{"formula": "tetragonal BaTe₅U₂", "sg": "I4/mcm", "xc": "r²SCAN+rVV10", "barium 5p occupation number per atom": 6.0, "occupied Ba 5p band center relative to the valence band maximum [eV]": -13.61, "uranium 6d occupation number per atom": 2.5, "uranium 5f occupation number per atom": 2.9, "occupied U 5f band center relative to the valence band maximum [eV]": -0.97, "tellurium 5s occupation number per atom": 1.7}
{"formula": "cubic AgIn₅Te₈", "sg": "F4̄3m", "experimental value": "AgIn5Te8 (alloy, I-42m): band gap = 0.99 eV (UV-vis absorption)", "xc": "HSE06 hybrid DFT", "calculated band-gap energy (incl. SOC) [eV]": 0.00}